Computed values

When InGa₂AlO₆ (R3̄) (+0.75% biaxial strain in the (0001) plane) is calculated with r2SCAN+D3(BJ)-ATM, the theoretical smallest direct gap is 3.408 eV.

When Ca4MgTe5 (R-3m) is calculated with hybrid DFT (HSE06), the theoretical band gap is 2.35 eV.

We ran hybrid DFT (HSE06) on NaGdSe₂ (R3̄m) (-2.4% biaxial strain in the (0001) plane) and found that its largest spin moment on one atom is 7.033 μB, its energy relative to the unstrained cell is 9.656 meV/atom and its mean in-plane stress, positive in tension is -2.528 GPa.

When CoPt (Pmma) is calculated with HSEsol (remark: doubtful: the run may have ended in a false, metastable or unconverged electronic or spin state; without LO-TO splitting), the highest zone-center phonon is 269 cm⁻¹.

We ran DFT (r2SCAN) on NbNiCo₄ (F4̄3m) (remark: doubtful; without LO-TO splitting) and found that its highest zone-center phonon is 391 cm⁻¹.

When rock salt yttrium mononitride (+2.4% shear strain between [001] and [110]) is calculated with rVV10, the lowest optical phonon at the zone centre (negative if imaginary) is 179.4 cm⁻¹.

When Ba₂CdH₆ (Fm3̄m) is calculated with hybrid DFT (HSE06), the volume is 15.1 Å³ per atom.

When MgTiRu₂ (P4/mmm) is calculated with PET-OMat-S (machine-learned potential), the bulk modulus is 144 GPa.

When Bi₄SeTe₅ (R3̄m) (+1.6% uniaxial strain along [1-100]) is calculated with hybrid DFT (HSE06), the theoretical band gap is 0.63 eV.

We ran TASK on wurtzite cadmium(II) sulfide (P6₃mc) (+4.5% biaxial strain in the (0001) plane, other dimensions held) and found that its theoretical band gap is 2.42 eV. Experimentally, unstrained CdS (wurtzite, P63mc) has a band gap of 2.45 eV.

When CaTiSb₂ (R3m) is calculated with AM05, the volume is 26.0 Å³ per atom.

We ran DFT-PBEsol on NaAgGa₂O₄ (R3̄m) (2 + 2 superlattice) and found that its median energy of the optical transitions is 5.314 eV.

We ran hybrid DFT (HSE06) on Rh₄CuAl₅ (P6̄m2) and found that its theoretical band gap is 0.00 eV.

When Y3FeNi2 (P4/mmm) is calculated with DFT (r2SCAN), the volume is 18.8 Å³ per atom.

We ran SevenNet-0 (machine-learned potential) on KMg₂BO₃Br₂ (R32) and found that its volume is 23.9 Å³ per atom.

We ran hybrid DFT (HSE06) on Ta2WNbC4 (Cmmm) (remark: doubtful: it includes the strain energy of another functional's geometry) and found that its formation energy is -0.48 eV per atom.

When TiNbN₂ (I4₁/amd) is calculated with MS1, the formation energy is -1.36 eV per atom.

When Pb₂MgSn₂S₅ (R3̄m) is calculated with DFT (r2SCAN) (remark: without LO-TO splitting), the highest zone-center phonon is 279 cm⁻¹.

We ran hybrid DFT (HSE06) on Nb₃Ga (Pmmn) and found that its volume is 17.2 Å³ per atom. In experiments on Nb3Ga (Pm-3n), the volume is 17.21 Å³/atom (diffraction).

We ran DFT-PBEsol on tungstic oxide (WO₃) (Pbcm) (-0.75% uniaxial strain along [100]) and found that its volume is 13.9 Å³ per atom. In experiments on unstrained WO3 (P21/c), the volume is 13.22 Å³/atom (diffraction).

We ran hybrid DFT (HSE06) on Ir2Cu2Ni (C2/m) and found that its theoretical band gap is 0.00 eV.

When K₂Li₂TiSe₄ (C222) (+0.75% shear strain between [100] and [001]) is calculated with hybrid DFT (HSE06), the theoretical band gap is 2.70 eV.

When Ti3WPd2 (Cmmm) is calculated with hybrid DFT (HSE06) (remark: without LO-TO splitting), the highest zone-center phonon is 268 cm⁻¹.

When Mo₃Ni (Cmmm) is calculated with EAM (force field) (remark: doubtful: it relaxed to a cell whose proportions differ from the given one's by over 8%; without LO-TO splitting), the highest zone-center phonon is 279 cm⁻¹.